formula  space group  functional  compression modulus [GPa]  measured
post-perovskite CaPtO₃  -  MS2  165  -
antifluorite Mg₂Sn  -  vdW-DF3-opt2  42  bulk modulus 41 GPa
tetragonal NaBH₄  P4₂/nmc, no. 137  revPBE+D3  22  bulk modulus 22.2 GPa (tetragonal)
HoPO₄  I4₁/amd, no. 141  BLYP  131  bulk modulus 152 GPa (zircon, single crystal, 300 K, high-pressure single-crystal XRD)